First-principles data

Crystal	Space group	Theory	Volume per atom [A^3/atom]	lab value
HgCd3S4	P-43m	r2SCAN+rVV10	25.2	-
N2O4	P21/c	r2SCAN+rVV10	12.2	volume 13.54 Å³/atom (228 K, diffraction)
K2SnSe3	Pnma	r2SCAN	32.6	-
Hf7Ge16SiO48	P2	r2SCAN	13.7	-